Benchmark for 6H-perovskite Ba3InRu2O9

Volume: calculated: r²SCAN 14.11 Å³/atom | expt.: 14.11 Å³/atom (diffraction)